Computed values

BaPbHf2O6 (space group P4/mmm), under 5 GPa pressure by DFT-PBEsol (remark: doubtful) -> hole mass (harmonic mean over directions) 1.528 m_e
ordered Ge0.375Si0.625 (space group Amm2), under uniaxial strain of -1.6% in the [010] direction by GFN1-xTB (tight binding) (remark: without LO-TO splitting) -> highest zone-center phonon frequency 437 cm⁻¹
HfTi2VO8 (space group Cm), +1.5% equibiaxial strain in (001) by DFT-PBE -> volume 12.9 Å³ per atom
W2Se3Te (space group Pmn21) by DFT (LDA) (remark: doubtful: it includes the strain energy of another functional's geometry) -> formation energy -0.38 eV per atom
ordered Cd0.625Zn0.375Te (space group Cm) by PET-MAD-S 1.6 (machine-learned potential) -> lowest optical phonon at the zone centre (negative if imaginary) 25.08 cm⁻¹
NbN (space group P63mc) by DFT-PBEsol (remark: doubtful: it includes the strain energy of another functional's geometry) -> energy relative to the rocksalt structure 283.6 meV/atom
ordered Sc0.4In0.2Al0.4N (space group R3m), ordered R3m structure with 12% unlike-atom pairs by vdW-DF-cx (remark: doubtful: it includes the strain energy of another functional's geometry) -> energy relative to the R-3m order with 0% unlike pairs -9.207 meV/atom
rock salt ScN, -0.75% equibiaxial strain in (001) by SCAN -> volume 11.2 Å³ per atom [experimental value: unstrained ScN (Fm-3m): volume 10.94 Å³/atom (diffraction)]
TiCo2Al (space group P4/mmm), under uniaxial strain of -3% in the [001] direction by DFT-PBEsol -> mean transverse strain 0.980 %
Sc2YGa2N5 (space group R3m) by DFT (r2SCAN) -> volume 11.3 Å³ per atom
Ga2TeS (space group Fmmm), at 3 GPa by DFT (r2SCAN) -> lattice constant a 6.356 Å, lattice constant b 10.69 Å, lattice constant c 10.99 Å, density 5.324 g/cm³, mean distance to the nearest neighbour 2.594 Å, shortest distance from S to its first shell of neighbours 2.293 Å
SrHfI2 (space group P-3m1) by SevenNet-l3i5 (machine-learned potential) -> shear modulus (Hill average) 25.22 GPa, Young's modulus (Hill average) 63.93 GPa, elastic constant C11 78.64 GPa, elastic constant C12 34.37 GPa, elastic constant C13 27.86 GPa, elastic constant C33 75.41 GPa
ordered CdSe0.5Te0.5 (space group R3m), -1% equibiaxial strain in (0001) by PET-OMAD-S (machine-learned potential) (remark: without LO-TO splitting) -> highest zone-center phonon frequency 176 cm⁻¹
ordered Sn0.5Ge0.5Se, atomically thin sheet, under an in-plane biaxial strain of +1.2% by hybrid DFT (HSE06) (remark: doubtful: the k-points may have missed a band edge, or a crossing of bands) -> theoretical band gap 1.71 eV
Zn6B2C3O3 (space group Pmm2), under 12 GPa pressure by DFT (LDA) -> density of states within about 0.4 eV of the Fermi level 0.197 states/eV per atom
NaYAsBr (space group R3m) by DFT (LDA) -> lattice constant a 4.123 Å, lattice constant c 20.62 Å, density 4.378 g/cm³, mean distance to the nearest neighbour 2.841 Å, shortest distance from Y to its first shell of neighbours 2.721 Å, longest distance from Y to its first shell of neighbours 3.046 Å
MnNi2O4 (space group Fd-3m) by SevenNet-l3i5 (machine-learned potential) (remark: not the ground state) -> lowest optical phonon at the zone centre (negative if imaginary) 130.3 cm⁻¹
ordered Sn0.25Ge0.5Si0.25O2 (space group Cmm2) by r²SCAN+rVV10 -> volume 9.5 Å³ per atom
BaSc2TiO6 (space group Imm2) by MACE-MPA-0+D3(BJ) (machine-learned potential) -> lowest optical phonon at the zone centre (negative if imaginary) 112.6 cm⁻¹
MgZnO2 (space group R-3m) by vdW-DF-cx -> formation energy -2.25 eV per atom
Y2GeSiO7 (space group Cm), -0.75% equibiaxial strain in (010) by HSE06@PBE -> theoretical band gap 6.19 eV
WCo (space group R-3m) by DFT-PBE -> theoretical band gap 0.00 eV
TlGaSSe, atomically thin sheet by DFT-PBE (remark: doubtful) -> electron affinity 5.29 eV
MnFePtNi5 (space group P4/mmm) by DFT (r2SCAN) -> density of states within about 0.2 eV of the Fermi level 0.470 states/eV per atom, spin polarisation near the Fermi level -33.32 %, largest spin moment on one atom 3.711 μB
RuPd4AlI2, atomically thin sheet, under an in-plane biaxial strain of +2% by DFT-PBEsol -> theoretical band gap 0.00 eV
Ga4NPAs2 (space group Ama2) by DFT-PBEsol -> energy relative to the I-4 order 3.132 meV/atom
LiMgMnF6 (space group C2/c) by DFT (r2SCAN) -> largest spin moment on one atom 3.750 μB
Lu2TaNbO8 (space group C2) by AM05 -> theoretical smallest direct gap 3.788 eV
PtCo3Si4 (space group R3) by DFT-PBEsol -> volume 11.4 Å³ per atom
ordered In0.25Ga0.25Al0.5As0.75Sb0.25 (space group P21), under 1.5 GPa pressure by hybrid DFT (HSE06) -> theoretical smallest direct gap 1.509 eV
Li3Co2TaO6 (space group C2/m) by DFT-PBEsol -> formation energy -1.86 eV per atom
Ca2Mg4AsBi3 (space group Cm), under uniaxial strain of -1.2% in the [001] direction by HSE06@PBE -> theoretical smallest direct gap 1.042 eV